orthorhombic MnCoPtNi (Pmmm, no. 47) / DFT (LDA) / density of states within about 0.2 eV of the Fermi level: 1.158 states/eV per atom / mean Fermi velocity: 2.646 10⁵ m/s / spin polarisation near the Fermi level: 37.69 % / largest spin moment on one atom: 2.570 μB
trigonal W2MoNbS8 (P3m1, no. 156), at 4 GPa / GFN1-xTB (tight binding) / density of states within about 0.4 eV of the Fermi level: 0.253 states/eV per atom
tetragonal BST50 (P4/mmm, no. 123) / SCAN (remark: doubtful) / hole mass (harmonic mean over directions): 1.196 m_e
Nb3MoS8 (P-6m2) / PBE+D3(BJ) (remark: doubtful) / density of states within about 0.4 eV of the Fermi level: 0.526 states/eV per atom
NaZnCO3F (P-6m2), at 2 GPa / DFT (LDA) / calculated band gap: 2.26 eV
In2PAs (Ama2) / MACE-MPA-0+D3(BJ) (machine-learned potential) / energy of formation: -0.18 eV per atom
TiZrO4 (Cmmm) / DFT-r2SCAN (remark: without LO-TO splitting) / top optical phonon: 797 cm⁻¹ [lab value: TiZrO4 (alloy, Pbcn): highest zone-centre phonon = 799 cm⁻¹ (Raman spectroscopy)]
YRe2SiC (Cmcm), +0.75% uniaxial strain along [100] / DFT-PBEsol / lattice constant a: 3.943 Å / lattice constant b: 10.77 Å / lattice constant c: 7.212 Å / density: 10.88 g/cm³ / mean distance to the nearest neighbour: 2.191 Å / shortest distance from C to its first shell of neighbours: 1.930 Å
tetragonal Au2BrF (I4_1md, no. 109) / r²SCAN+D3(BJ)-ATM (remark: doubtful) / static permittivity: 6.7
orthorhombic Ba2ZrTiO6 (Amm2, no. 38) / DFT-PBEsol / lattice constant a: 8.063 Å / lattice constant b: 5.832 Å / lattice constant c: 5.869 Å / density: 6.134 g/cm³ / mean distance to the nearest neighbour: 2.117 Å / shortest distance from Ba to its first shell of neighbours: 2.796 Å
trigonal CrWCN (P3m1, no. 156) / SevenNet-l3i5 (machine-learned potential) / lowest optical phonon at the zone centre (negative if imaginary): 190.0 cm⁻¹
monoclinic Zn2Fe2Nb2O9 (Cc, no. 9) / PBE+U / net moment: 0.53 μB per atom